Calculated properties

[DFT (PBE)] AlBP2 (space group R3m), substitutional Hg impurity at the B site, 1/7 substitution: calculated width of the largest electronic gap close to EF = 0.815 eV, calculated electronic gap between occupied and empty levels = 0.000 eV
[DFT-LDA] ordered Sc0.5Al0.5N (space group P3m1), substitutional O impurity at the N site (next to 3 Al and 1 Sc), 1/18 substitution: calculated width of the largest electronic gap close to EF = 2.723 eV, calculated electronic gap between occupied and empty levels = 0.000 eV
[DFT (PBEsol)] In2GaAl3Sb6 (space group Cm), Te substituting for Sb (site 3 of 6), 8.33% Te: calculated width of the largest electronic gap close to EF = 0.276 eV, calculated electronic gap between occupied and empty levels = 0.000 eV
[PBE+D3] In2GaAlN4 (space group Cm): calculated width of the largest electronic gap close to EF = 0.568 eV, calculated electronic gap between occupied and empty levels = 0.568 eV
[HSE06@PBE] tetragonal SiS2: calculated width of the largest electronic gap close to EF = 4.269 eV, calculated electronic gap between occupied and empty levels = 4.269 eV
[DFT (PBEsol)] ScTaO4 (space group Cmmm), substitutional F impurity at the O site (next to 1 Sc and 2 Ta), doped at 1 in 16, biaxially strained by -3% in the (100) plane (tetragonal {110}) (remark: doubtful: the moment doesn't fit the electron count, so bands are partly filled on this k-mesh): calculated width of the largest electronic gap close to EF = 2.510 eV, calculated electronic gap between occupied and empty levels = 0.000 eV
[DFT (r2SCAN)] Ba2ZrSnO6 (space group Fm-3m), substitutional Al impurity at the Sn site, 1/4 substitution: calculated width of the largest electronic gap close to EF = 4.644 eV, calculated electronic gap between occupied and empty levels = 0.000 eV; vs observed: undoped BaZr0.5Sn0.5O3 (alloy, Pm-3m): band gap 4.2 eV (UV-vis diffuse reflectance at room temperature)
[vdW-DF-C09] InAl2N3 (space group Cmc2_1): calculated width of the largest electronic gap close to EF = 1.618 eV, calculated electronic gap between occupied and empty levels = 1.618 eV
[DFT (r2SCAN)] 21R-SiC (space group R3m), N substituting for C (site 5 of 7), 14.3% N: calculated width of the largest electronic gap close to EF = 1.026 eV, calculated electronic gap between occupied and empty levels = 0.000 eV; vs observed: undoped SiC (21R, R3m): band gap 2.86 eV (exciton energy gap, at 4.2 or 6 K)
[DFT (PBE)] La4MgOS6 (space group P6_3mc), neutral antisite Mg on the La sublattice (10-fold site), 24-atom host supercell: calculated width of the largest electronic gap close to EF = 2.589 eV, calculated electronic gap between occupied and empty levels = 0.000 eV
[hybrid DFT (HSE06)] LiMgH3 (space group R3c), neutral antisite Mg on the Li sublattice, 70-atom host supercell: calculated width of the largest electronic gap close to EF = 4.565 eV, calculated electronic gap between occupied and empty levels = 0.000 eV, net spin magnetisation per cell = 1 μB, largest on-site spin moment = 0.018 μB
[r2SCAN+D3(BJ)] HfSSe (space group P2_1/m), neutral antisite Se on the S sublattice, 24-atom host supercell: calculated width of the largest electronic gap close to EF = 0.986 eV, calculated electronic gap between occupied and empty levels = 0.986 eV
[DFT (PBE)] Al3P2As (space group P3m1), -1.2% biaxial epitaxial strain on (0001), i.e. {111} referred to the cubic parent cell: calculated width of the largest electronic gap close to EF = 1.217 eV, calculated electronic gap between occupied and empty levels = 1.217 eV
[HSE03] MnCl2 (space group C2/m), O substituting for Cl, 1 in 24: calculated width of the largest electronic gap close to EF = 2.253 eV, calculated electronic gap between occupied and empty levels = 1.670 eV, net spin magnetisation per cell = 1 μB, largest on-site spin moment = 4.492 μB
[DFT (PBE)] MgBi2TiS6 (space group R3), substitutional Cd impurity at the Bi site (site 2 of 2), 1/6 substitution: calculated width of the largest electronic gap close to EF = 0.846 eV, calculated electronic gap between occupied and empty levels = 0.000 eV
[DFT-LDA] Ca16SCl31 (space group R3m): calculated width of the largest electronic gap close to EF = 4.539 eV, calculated electronic gap between occupied and empty levels = 0.000 eV